Calculated properties

Experiment gives GaP (P63mc) a band gap of 2.19 eV (nanostructure, film, 10 K, photoluminescence excitation). Calculations on wurtzite gallium phosphide with PBE+D3(BJ) yield a calculated Eg (direct) of 1.383 eV. Calculations on Sn2OF2 [C2/m] (biaxially strained by +1.6% in the (100) plane, cell otherwise fixed) with HSE yield a calculated Eg (direct) of 3.598 eV. With LDA, we obtain for SnSiO4 [Cmmm] a calculated Eg (direct) of 2.076 eV. Calculations on a two-dimensional structure of boron arsenide with r2SCAN+rVV10 yield a calculated Eg (direct) of 0.977 eV.